TbCdAs in P-6m2 / DFT (LDA) / magnetic moment 2.10 μB per atom
MoSSe3W in P3m1, #156, uniaxial strain ∥ [0001]: +3%, transverse dimensions constant / rev-vdW-DF2 / mean distance to the nearest neighbour 2.503 Å / shortest distance from Se to its first shell of neighbours 2.541 Å / longest distance from Se to its first shell of neighbours 2.543 Å
PbS2Se4Zn5 in Cm, #8 / r2SCAN+rVV10 / electron effective mass 0.21 electron masses
MgO2Sn in Imma, #74 / PBE+D3(BJ) / formation energy -1.83 eV per atom
Ni2Cu3 in C2/m, -2% biaxial strain in the (001) plane / DFT-PBE / longest distance from Cu to its first shell of neighbours 2.597 Å / strain normal to the (001) plane 2.233 %
In2PAs in P-4m2, at 1 GPa / PET-OMAD-S (machine-learned potential) (remark: without LO-TO splitting) / highest zone-center phonon 304 cm⁻¹
C15 Al2Y, under 1 GPa pressure / MACE-MPA-0 (machine-learned potential) / volume 20.1 Å³ per atom
Mo3W in P2/m, #10, ε_biax = -1.5% in the (001) plane / EAM (force field) / volume 15.5 Å³ per atom
HfO6Pb2Ti in P4mm, #99 / DFT-r2SCAN (remark: doubtful) / electron effective mass 1.06 electron masses
InN3ScY in C2/m, #12, ordering with C2/m symmetry, 71% of pairs unlike / SevenNet-0 (machine-learned potential) / formation energy -1.14 eV per atom
paraelectric LiNbO3 / DFT-PBEsol (remark: doubtful: it includes the strain energy of another functional's geometry) / formation energy -2.61 eV per atom; vs observed: LiNbO3 (rhombohedral, R3c): formation enthalpy = -1342 kJ/mol (powder, 298 K, oxide melt solution calorimetry with thermochemical cycle)
CSi in Pmm2, #25, ε_biax = +1.2% in the (010) plane / GFN1-xTB (tight binding) / volume 11.5 Å³ per atom; vs observed: unstrained CSi (27-layer polytype, R3m): volume = 10.34 Å³/atom (diffraction)
anatase TiO2 in I41/amd, +2% biaxial strain in the (001) plane, other dimensions held / PET-OMat-S (machine-learned potential) (remark: without LO-TO splitting) / highest zone-center phonon 555 cm⁻¹; vs observed: unstrained TiO2 (anatase, I41/amd): highest zone-centre phonon = 639 cm⁻¹ (powder, Raman)
VW3 in Cmmm, -1% biaxial strain in the (001) plane / WC / density of states within about 0.2 eV of the Fermi level 0.460 states/eV per atom
C8PbSi7 in Pm, #6 / GFN1-xTB (tight binding) / electron effective mass 0.42 electron masses
CoNi2Pd in P2/m, #10 / SevenNet-l3i5 (machine-learned potential) / bulk modulus 213 GPa